DFT results

cubic rubidium sulfide; LAK; calculated band gap 2.26 eV
Ga2AlN3 (gallium aluminum nitride) (Cm); HSE06@PBE; calculated band gap 3.75 eV; vs measured: Ga2AlN3 (alloy, P63mc): band gap 4.09 eV (film, photoluminescence peak)
cubic SrTiO3 (Pm-3m), -1% uniaxial strain along [001]; GW (G₀W₀@LDA); calculated band gap 3.38 eV; vs measured: unstrained SrTiO3 (cubic perovskite, Pm-3m): band gap 3.2 eV
CO6Si2 (C2); DFT (PBE); calculated band gap 6.53 eV
aluminum arsenide; TASK; calculated band gap 2.45 eV; vs measured: band gap 2.16 eV (approximate)
ordered W0.5Mo0.5SSe, ultrathin sheet; DFT (PBE); calculated band gap 1.61 eV
ordered HgS0.25Se0.75 (P3m1), under biaxial strain of +2.4% in the (0001) plane; HSE06 hybrid DFT; calculated band gap 0.00 eV
SbScSeTe2, ultrathin sheet, uniaxial strain of -1% parallel to the shortest primitive vector; DFT (PBE) (remark: doubtful: the k-points may have missed a band edge, or a crossing of bands); calculated band gap 0.82 eV
Al2As3BiIn2 (Pm); TPSS; calculated band gap 0.00 eV
ordered Cd0.5Zn0.5SiS3 (R3); HSE06@PBE; calculated band gap 2.38 eV
lithium fluoride; HSE06 hybrid DFT; calculated band gap 11.56 eV; vs measured: band gap 14.2 eV (single crystal, direct)
GeInO7ScSi (P1), under biaxial strain of +2.4% in the (001) plane; DFT (PBEsol); calculated band gap 3.17 eV
ordered ZnS0.8Te0.2 (I-4m2); DFT-LDA; calculated band gap 1.02 eV
Ba2TiZrO6 (P4/mmm); DFT (PBE); calculated band gap 1.88 eV; vs measured: Ba2TiZrO6 (alloy, Pm-3m): band gap 3.3 eV (diffuse reflectance)
SnC (R3m), +1.5% biaxial strain in the (0001) plane; HSE06 hybrid DFT; calculated band gap 1.28 eV
ordered ZnS0.5Se0.5 (P63mc); PBE0@PBE; calculated band gap 3.12 eV
ordered MgSe0.5S0.5 (P63mc); HSE06@PBE; calculated band gap 3.75 eV
CaHfO6SnSr (F-43m); DFT (PBEsol); calculated band gap 3.82 eV
Zn3InScO6 (zinc indium scandium oxide) (R3m); SCAN; calculated band gap 1.64 eV
Sr2RuNbO6 (strontium ruthenium niobium oxide) (I4/m), under biaxial strain of -0.75% in the (001) plane; r2SCAN meta-GGA; calculated band gap 0.00 eV
Ba2NbO6Sb (P4/mmm); rSCAN; calculated band gap 0.00 eV
MgSnS2 (P4mm); rev-vdW-DF2; calculated band gap 0.65 eV
tin dioxide (P6222); HSE06@PBE; calculated band gap 3.73 eV; vs measured: SnO2 (rutile, P42/mnm): band gap 3.7 eV (0 K)
MnVAs2 (P-3m1); DFT (PBE); calculated band gap 0.00 eV
NbSe3TeTi (P3m1), (0001)-plane biaxial strain: +1.5%, cell clamped out of plane; rev-vdW-DF2; calculated band gap 0.00 eV
α-mercury sulfide, under biaxial strain of -1% in the (0001) plane; HSE06 hybrid DFT; calculated band gap 1.93 eV; vs measured: unstrained HgS (cinnabar (alpha), P3121): band gap 2.1 eV (direct)
CaPTe3 (R-3); r2SCAN+D3(BJ)-ATM; calculated band gap 1.65 eV
ordered NaBr0.75Cl0.25 (Pm-3m); GW (G₀W₀@PBEsol); calculated band gap 6.93 eV
WAs (tungsten arsenide) (I41md); revTPSS; calculated band gap 0.00 eV
BiSbTe3 (C2/m), C2/m configuration, 67% heteroatomic pairs; HSE06 hybrid DFT; calculated band gap 0.28 eV
ZrMoN2 (zirconium molybdenum nitride) (P3m1); DFT-LDA; calculated band gap 0.00 eV
NaLaHf2O6 (P4/mmm), at 3 GPa; PBE0@PBE; calculated band gap 6.07 eV